Calculated properties

Crystal  Symmetry  Case  measured  Theory  Remark  Result
V8Rh  I4/mmm  +1.2% uniaxial strain along [001]  -  PBEsol  -  DOS near EF (about ±0.2 eV) 1.096 states/eV per atom; E(ε) − E(0) 1.053 meV atom⁻¹; uniaxial stress (tension positive) 2.587 GPa
titanium (Ti)  P6/mmm  -  Ti (P63/mmc): plasma energy = 2.52 eV (Drude fit by eye to infrared optical constants)  PBEsol  -  DOS near EF (about ±0.2 eV) 0.999 states/eV per atom; average electron speed at the Fermi level 2.285 10⁵ m/s; isotropically averaged Drude plasma energy 3.273 eV; unscreened plasma energy in the basal plane 3.257 eV; free-carrier plasma energy in the c direction 3.305 eV; direction-averaged resistivity scaling figure of merit (ρ0λ) 13.81 10⁻¹⁶ Ω m²
SrTiPt2Ga  I-4m2  -  -  HSE06  -  DOS near EF (about ±0.2 eV) 0.737 states/eV per atom
S1 Ta6 Te3  Amm2  -  -  HSE06+D3(BJ)  doubtful  DOS near EF (about ±0.2 eV) 0.481 states/eV per atom
Hf1 Hg1 Te2  R3̄m  -  -  PBEsol  -  DOS near EF (about ±0.2 eV) 0.215 states/eV per atom; average electron speed at the Fermi level 5.468 10⁵ m/s
Co2 Ru1 Si2  I4/mmm  -  -  mBEEF  -  DOS near EF (about ±0.2 eV) 0.964 states/eV per atom
Nb1 Ni2  Immm  -  -  r2SCAN  -  DOS near EF (about ±0.2 eV) 0.700 states/eV per atom; average electron speed at the Fermi level 3.957 10⁵ m/s; isotropically averaged Drude plasma energy 5.156 eV; direction-averaged resistivity scaling figure of merit (ρ0λ) 8.520 10⁻¹⁶ Ω m²
BaPdZn2  R-3m  +2.4% biaxial strain in the (0001) plane  -  r²SCAN+SOC  -  DOS near EF (about ±0.2 eV) 0.528 states/eV per atom; average electron speed at the Fermi level 5.424 10⁵ m/s; E(ε) − E(0) 12.04 meV atom⁻¹; mean in-plane stress (negative in compression) 3.264 GPa
zirconium nickel tin (ZrNiSn)  P6₃mc  on the lattice of ZrPdSn  -  r2SCAN  -  DOS near EF (about ±0.2 eV) 0.204 states/eV per atom
Mg2 N2 Zr1  P3̄m1  -2% uniaxial strain along [0001]  -  MN15-L  -  DOS near EF (about ±0.2 eV) 0.226 states/eV per atom
Al1 Cu1 Ir1 Ni1  F4̄3m  on the lattice of IrPtCuAl  -  PBEsol  -  DOS near EF (about ±0.2 eV) 0.531 states/eV per atom; average electron speed at the Fermi level 3.998 10⁵ m/s; largest single-site spin moment (m_max) 0.000 μ_B; isotropically averaged Drude plasma energy 4.724 eV; direction-averaged resistivity scaling figure of merit (ρ0λ) 12.34 10⁻¹⁶ Ω m²
N4 Nb1 Ti2 Zr1  Pmm2  -  -  mBEEF  -  DOS near EF (about ±0.2 eV) 0.446 states/eV per atom
Ni6SnAs  P4/mmm  -  -  HSE06  -  DOS near EF (about ±0.2 eV) 0.351 states/eV per atom
Ca1 Ga1 Pt1  P6₃/mmc  -  -  LDA (VWN)  -  DOS near EF (about ±0.2 eV) 0.610 states/eV per atom
As1 Ca1 Ge1 Ru2  I4mm  -  -  r²SCAN+SOC  -  DOS near EF (about ±0.2 eV) 0.515 states/eV per atom
Bi4 Cd2 Ge1 Si1  I4̄  at 3 GPa  -  PBEsol  -  DOS near EF (about ±0.2 eV) 0.073 states/eV per atom
Cu1 Ni2 Ta4  Cmmm  -  -  SOGGA  -  DOS near EF (about ±0.2 eV) 0.942 states/eV per atom
TiC  P-6m2  -  -  GW (G0W0 from PBEsol)  -  DOS near EF (about ±0.2 eV) 0.184 states/eV per atom
TiPd5Si4  P4/mmm  on the lattice of TiRu5Si4  -  PBEsol  -  DOS near EF (about ±0.2 eV) 0.540 states/eV per atom; spin polarisation near the Fermi level 2.02 %; largest single-site spin moment (m_max) 0.331 μ_B
Pt1 Ru1  Pm3̄m  -  -  WC  -  DOS near EF (about ±0.2 eV) 1.446 states/eV per atom; average electron speed at the Fermi level 3.931 10⁵ m/s
Ag1 W5  Cmmm  +2% biaxial strain in the (001) plane  -  PBEsol  -  DOS near EF (about ±0.2 eV) 0.939 states/eV per atom; E(ε) − E(0) 17.18 meV atom⁻¹; mean in-plane stress (negative in compression) 8.114 GPa
Ca3Mg3Zn2  P-62m  -  -  PBEsol  -  DOS near EF (about ±0.2 eV) 0.731 states/eV per atom
Ca2La2Ir  P4/mmm  -  -  PBEsol  -  DOS near EF (about ±0.2 eV) 0.814 states/eV per atom; Voigt–Reuss–Hill shear modulus 20.43 GPa; Young's modulus (Voigt–Reuss–Hill average) 52.98 GPa; elastic tensor component C11 98.06 GPa; elastic tensor component C12 29.54 GPa; elastic tensor component C13 19.94 GPa
Al3 Co1 Ni1 Ru1  P4mm  -1% biaxial strain in the (110) plane  -  WC  -  DOS near EF (about ±0.2 eV) 0.389 states/eV per atom
Nb3 Ti5  P4/mmm  -  -  WC  -  DOS near EF (about ±0.2 eV) 1.803 states/eV per atom
Nb1 Pt3  Pm3̄m  -  -  N12  -  DOS near EF (about ±0.2 eV) 1.403 states/eV per atom; average electron speed at the Fermi level 2.439 10⁵ m/s
Cu2GeTe3  Imm2  +1% biaxial strain in the (010) plane  -  r2SCAN  -  DOS near EF (about ±0.2 eV) 0.171 states/eV per atom; E(ε) − E(0) 1.820 meV atom⁻¹; mean in-plane stress (negative in compression) 1.048 GPa
Nb1 O5 W1  Amm2  on the lattice of RuWO5  -  PBEsol  -  DOS near EF (about ±0.2 eV) 0.324 states/eV per atom
Al2 Rh2 Sn1  P3̄m1  on the lattice of Rh2In2Sn  -  PBEsol  -  DOS near EF (about ±0.2 eV) 0.480 states/eV per atom
Hf2Ru6B  Fm-3m  on the lattice of Nb2Ru6B  -  r²SCAN+SOC  -  DOS near EF (about ±0.2 eV) 1.075 states/eV per atom
Al1 Sc2 Zn1  P4/mmm  -  -  WC  -  DOS near EF (about ±0.2 eV) 0.643 states/eV per atom; average electron speed at the Fermi level 3.402 10⁵ m/s
Bi2 Cd1 Ge1  I4̄2d  -  -  LDA  -  DOS near EF (about ±0.2 eV) 0.132 states/eV per atom